{"formula": "Ni3InSnS2", "sg": "R-3m, #166", "xc": "r2SCAN", "rigidity modulus [GPa]": 42.7, "elastic modulus (E) [GPa]": 110, "lateral contraction ratio ν": 0.29, "volumetric mass density [g cm⁻³]": 7.01, "K [GPa]": 86.1, "universal anisotropy index A^U": 0.36}
{"formula": "Cu12ZnGa3", "sg": "P4/mmm, #123", "xc": "r2SCAN", "rigidity modulus [GPa]": 44.4, "elastic modulus (E) [GPa]": 121, "lateral contraction ratio ν": 0.36, "volumetric mass density [g cm⁻³]": 8.91, "K [GPa]": 149, "universal anisotropy index A^U": 3.9}
{"formula": "alpha-Zn2V2O7", "xc": "r2SCAN", "rigidity modulus [GPa]": 31.8, "elastic modulus (E) [GPa]": 81.5, "lateral contraction ratio ν": 0.28, "volumetric mass density [g cm⁻³]": 3.95, "K [GPa]": 51.2, "universal anisotropy index A^U": 1.2, "observed": "bulk modulus 58 GPa (powder, synchrotron XRD under pressure)"}
{"formula": "YSc2Se3", "sg": "Immm, #71", "xc": "r2SCAN", "rigidity modulus [GPa]": 41.2, "elastic modulus (E) [GPa]": 107, "lateral contraction ratio ν": 0.29, "volumetric mass density [g cm⁻³]": 5.33, "K [GPa]": 85.5, "universal anisotropy index A^U": 2.1}
{"formula": "Cu13CrGe3S16", "sg": "P-43n, #218", "xc": "r2SCAN", "rigidity modulus [GPa]": 36.3, "elastic modulus (E) [GPa]": 95.2, "lateral contraction ratio ν": 0.31, "volumetric mass density [g cm⁻³]": 4.61, "K [GPa]": 83.5, "universal anisotropy index A^U": 0.64}
{"formula": "KCdCl3", "sg": "Pnma, #62", "xc": "r²SCAN+rVV10", "rigidity modulus [GPa]": 13.1, "elastic modulus (E) [GPa]": 33.9, "lateral contraction ratio ν": 0.29, "volumetric mass density [g cm⁻³]": 3.42, "K [GPa]": 27.0, "universal anisotropy index A^U": 0.61, "observed": "density 3.33 g/cm³ (E24)"}
{"formula": "Cu2RhTeO6", "sg": "P-1, #2", "xc": "r2SCAN", "rigidity modulus [GPa]": 40.7, "elastic modulus (E) [GPa]": 109, "lateral contraction ratio ν": 0.34, "volumetric mass density [g cm⁻³]": 6.13, "K [GPa]": 109, "universal anisotropy index A^U": 1.2}
{"formula": "Cu3Mn2O8", "sg": "P-1, #2", "xc": "r²SCAN+U", "rigidity modulus [GPa]": 36.2, "elastic modulus (E) [GPa]": 93.9, "lateral contraction ratio ν": 0.30, "volumetric mass density [g cm⁻³]": 4.76, "K [GPa]": 62.6, "universal anisotropy index A^U": 2.3}